Computed values

Calculations on LiNiGaF6 [P-31c] with PBE+U yield a maximum local spin moment of 1.860 Bohr magnetons. With r2SCAN, we obtain for NaLuNi6O8 [P1] a maximum local spin moment of 0.990 Bohr magnetons. With PBE+U, we obtain for AgCoSbF6 [P42nm] a maximum local spin moment of 2.790 Bohr magnetons. With PBE, we obtain for CaFeZn [Pmc21] a maximum local spin moment of 2.480 Bohr magnetons. In the lab, unstrained Co3Sn2S2 (rhombohedral shandite-type, kagome Co layers, R-3m) shows an ordered moment of 0.32 μB (single crystal, for Co, 2 K, bulk magnetization). With PBE, we obtain for shandite-type Co3Sn2S2 ((0001) plane strained biaxially by -1%) a maximum local spin moment of 0.353 Bohr magnetons, an energy relative to the unstrained structure of 2.178 meV atom⁻¹ and a ⟨σ_∥⟩ (tension positive) of -2.150 GPa. With r2SCAN, we obtain for CsKNiF4 [P4/mmm] a maximum local spin moment of 1.740 Bohr magnetons. With WC, we obtain for a two-dimensional (2D) nanosheet of CrPCl (+2% in-plane uniaxial strain perpendicular to the shortest lattice vector) a maximum local spin moment of 2.361 Bohr magnetons, an energy relative to the unstrained structure of 2.220 meV atom⁻¹ and a σ_2D (uniaxial, tensile positive) of 1.039 N/m. In experiments on unstrained CuAlCr4S8 (F-43m), the ordered moment is 2.2 μB (for Cr, 2 K, powder neutron diffraction). With PBE, we obtain for CuAlCr4S8 [F-43m] (+2% biaxial strain in the (111) plane) a maximum local spin moment of 3.021 Bohr magnetons. With r2SCAN, we obtain for MnSiN2 [Pna21] (+3.6% biaxial strain in the (001) plane, other dimensions held) a maximum local spin moment of 3.906 Bohr magnetons. With HSE06, we obtain for La2Mn2N3Cl3 [P-6m2] a maximum local spin moment of 4.237 Bohr magnetons. Calculations on MnSe [Cmc21] (-1% uniaxial strain along [010]) with PBEsol yield a maximum local spin moment of 3.913 Bohr magnetons, an energy relative to the unstrained structure of 0.259 meV atom⁻¹ and a longitudinal stress in uniaxial tension (+) or compression (−) of -0.264 GPa. Experiment gives Sr2NiWO6 (I4/m) an ordered moment of 1.9 μB (tetragonal B-site ordered double perovskite, for Ni, 1.5 K, neutron powder diffraction). With rSCAN, we obtain for Sr2NiWO6 [I4/m] a maximum local spin moment of 1.645 Bohr magnetons. Calculations on a two-dimensional (2D) nanosheet of MnI2 (manganese iodide) (with the lattice vectors of MgI2) with WC yield a maximum local spin moment of 4.461 Bohr magnetons. With r2SCAN, we obtain for CaCu3Mn4O12 [Im-3] a maximum local spin moment of 3.330 Bohr magnetons. Calculations on TlZnVO4 [P21] with PBE+U yield a maximum local spin moment of 0.000 Bohr magnetons. In the lab, unstrained Li2MgMn3O8 (cation-ordered cubic spinel, P4332) shows an ordered moment of 3 μB (powder, for Mn, 1.8 K, SQUID magnetisation isotherm up to 7 T). Calculations on Li2MgMn3O8 [R-3m] (+1.2% [0001] uniaxial strain) with r2SCAN yield a maximum local spin moment of 2.867 Bohr magnetons. With PBE+U, we obtain for Ba3CrNiO6 [R-3c] a maximum local spin moment of 2.060 Bohr magnetons. Calculations on Gd2Pt3Pd4In16 [Cmmm] with PBE+U yield a maximum local spin moment of 6.950 Bohr magnetons. As measured, MnCO3 (R-3c) has an ordered moment of 5 μB (calcite, for Mn). Calculations on rhodochrosite (manganese carbonate) [R-3c] with PBE+U (remark: not the ground state) yield a maximum local spin moment of 4.706 Bohr magnetons. With HSEsol, we obtain for Ba2HgFeS4 [P4/mmm] ((110) plane strained biaxially by -1%) a maximum local spin moment of 3.263 Bohr magnetons. With PBE+U, we obtain for A-site-ordered BaLaMn2O6 a maximum local spin moment of 3.630 Bohr magnetons. Calculations on GdFe6Si6 [P6/mmm] with PBE+U yield a maximum local spin moment of 6.960 Bohr magnetons. With LDA, we obtain for a two-dimensional (2D) nanosheet of Cu2ReBr6 a maximum local spin moment of 1.693 Bohr magnetons. Calculations on CdCrF5 [C2/c] with PBE+U yield a maximum local spin moment of 2.900 Bohr magnetons. With HSEsol, we obtain for Co3GeSnS2 [R-3m] a maximum local spin moment of 0.513 Bohr magnetons. With r2SCAN, we obtain for Rb2KNi2O4 [Cmcm] a maximum local spin moment of 0.520 Bohr magnetons. Calculations on a two-dimensional (2D) nanosheet of RuNiF6 with PBEsol (remark: not the ground state) yield a maximum local spin moment of 1.711 Bohr magnetons. Calculations on a sheet of Cu2MnBr6 (+3% biaxial strain in its plane) with LDA yield a maximum local spin moment of 3.241 Bohr magnetons. With HSE06, we obtain for MgCoTe2 [P-4m2] (remark: not the ground state; doubtful) a maximum local spin moment of 2.440 Bohr magnetons. Measurements on MgMnO3 (R-3) find an ordered moment of 2.527 μB (for Mn, 3 K, powder neutron diffraction). Calculations on MgMnO3 ilmenite with r2SCAN yield a maximum local spin moment of 2.796 Bohr magnetons. Calculations on LiMnTaO4 [P4322] with r2SCAN yield a maximum local spin moment of 4.480 Bohr magnetons. Calculations on Mn3IrN [P-4m2] with HSE06 yield a maximum local spin moment of 3.748 Bohr magnetons.